RbAuTe (Pmma): calculated and measured properties

### Volume
| source | value | notes |
|---|---|---|
| experiment | 36.20 Å³/atom | diffraction |
| DFT (PBEsol) | 35.5 Å³/atom | calculated |
| r²SCANh | 37.08 Å³/atom | calculated |
| DFT (PBE) | 38.79 Å³/atom | calculated |
| HSEsol | 35.86 Å³/atom | calculated |
| r2SCAN meta-GGA | 37.08 Å³/atom | calculated |
| r²SCAN+rVV10 | 35.42 Å³/atom | calculated |